Computed values

crystal, space group, case, theory, remark, result, measured
AlBN2, P-4m2, -, DFT-LDA, -, mean atomic volume 7.9 Å³ per atom, -
NaAgS, "F4̄3m, no. 216", -, MGGAC, -, conduction-band effective mass 0.19 m₀, -
Pd2AgSn2, P3m1, -, DFT (PBEsol), -, formation energy per atom -0.40 eV atom⁻¹, -
VTa, "Cmmm, no. 65", -, r2SCAN meta-GGA, -, density of states N(E) averaged over approximately E_F ± 0.2 eV 1.627 states/eV per atom; Fermi-surface average of v_F 4.061 10⁵ m/s; orientationally averaged unscreened plasma frequency 7.692 eV; direction-averaged resistivity scaling figure of merit (ρ_0λ) 4.109 10⁻¹⁶ Ω m², -
CsCaCuSe2, Cmme, -, r2SCAN meta-GGA, -, formation energy per atom -1.31 eV atom⁻¹, -
FeNi₄, "Immm, no. 71", +1.5% biaxial strain in the (100) plane, DFT (PBEsol), -, net magnetic moment μ 1.03 μB/atom, "unstrained Fe0.2Ni0.8 (alloy, Fm-3m): saturation moment per atom = 1.03 μB (magnetisation)"
Cs₂HfCl₄Br₂, "I4/mmm, no. 139", -, DFT (PBEsol), -, theoretical band gap 3.58 eV, -
Mn₃W₃Si₂, "R32, no. 155", -, RPA@PBEsol, doubtful: it includes the strain energy of another functional's geometry, formation energy per atom -0.10 eV atom⁻¹, -
TaNbCo₆Al₄, "I4/mmm, no. 139", -0.75% biaxial strain in the (001) plane, r2SCAN meta-GGA, -, lattice constant a 3.908 Å; lattice constant c 18.88 Å; density 8.472 g cm⁻³; avg. NN distance r_NN 2.470 Å; shortest bond length from Ta to its first coordination sphere 2.668 Å; largest Ta–ligand distance in the first coordination shell 2.763 Å, -
InGa₂AlAs₄, "Amm2, no. 38", -3% uniaxial strain along [100], r2SCAN meta-GGA, without LO-TO splitting, ω_max(Γ) 361 cm-1, -
titanium monosilicide (TiSi), "P4/mmm, no. 123", on the lattice of TiAl, DFT (PBEsol), -, minimum optical phonon frequency ω_min at the Γ point (imaginary modes negative) 160.9 cm-1, -
rhombohedral bismuth, "R3̄m, no. 166", +0.8% biaxial strain in the (11-20) plane, mBEEF, -, mean atomic volume 35.1 Å³ per atom, "unstrained Bi (R-3m): volume = 35.07 Å³/atom (78 K, diffraction)"